Calculated properties

Ni3CuH (Pm-3m); DFT (r2SCAN); average volume per atom 9.0 Å³ per atom
TcSb (P213); DFT (r2SCAN); average volume per atom 18.1 Å³ per atom
CsHf11Bi3 (C2/m); r2SCAN+rVV10; average volume per atom 26.1 Å³ per atom
NaNd3Al2O8 (Amm2); DFT (r2SCAN); average volume per atom 11.9 Å³ per atom
Cu5FeS4 (R3m); DFT (r2SCAN); average volume per atom 16.0 Å³ per atom
LiZn6Mo16TcO56 (P1); DFT (r2SCAN); average volume per atom 17.4 Å³ per atom
Ti3Cu4Sn4 (I-42m); DFT (r2SCAN); average volume per atom 19.4 Å³ per atom
TiO2 (C2/m); DFT (r2SCAN); average volume per atom 11.9 Å³ per atom; vs expt.: TiO2 (P42/mnm): volume 10.41 Å³/atom (diffraction)
Ga3SeS2 (Cmcm); hybrid DFT (HSE06); average volume per atom 25.6 Å³ per atom
Mg2CdZn2S5 (I-4m2); DFT (r2SCAN); average volume per atom 21.8 Å³ per atom
AgCd26Se26At (R3m); HSEsol; average volume per atom 28.2 Å³ per atom
NaLuPt6Ag2B2 (Amm2); DFT (r2SCAN); average volume per atom 15.7 Å³ per atom
ZrCu2P2 (Pnma); DFT (r2SCAN); average volume per atom 15.2 Å³ per atom
Fe (Cm); DFT (r2SCAN); average volume per atom 12.3 Å³ per atom; vs expt.: Fe (Im-3m): volume 11.64 Å³/atom (10 K, diffraction)
Na2Li2ZnTeO6 (Fddd); hybrid DFT (HSE06); average volume per atom 10.5 Å³ per atom
Na3IrAu2Sn3 (P-62m); DFT (r2SCAN); average volume per atom 21.4 Å³ per atom
Ti2V2AlC3 MAX phase; DFT (r2SCAN); average volume per atom 11.1 Å³ per atom
KCo4P3 (P4/mmm); DFT (r2SCAN); average volume per atom 15.0 Å³ per atom
ThPd3Be2 (P6/mmm); DFT (r2SCAN); average volume per atom 15.3 Å³ per atom
LiP3 (I212121); r2SCAN+rVV10; average volume per atom 20.2 Å³ per atom
BaHfSi3S9 (P-6c2); DFT (r2SCAN); average volume per atom 26.3 Å³ per atom
Sm4Re3Al5 (C2221); DFT (r2SCAN); average volume per atom 20.0 Å³ per atom
Bi4O7 (Cmcm); r2SCANh; average volume per atom 14.8 Å³ per atom; vs expt.: Bi4O7 (P-1): volume 15.47 Å³/atom (diffraction)
SrLaAlTiO6 (P4mm); DFT (r2SCAN); average volume per atom 11.4 Å³ per atom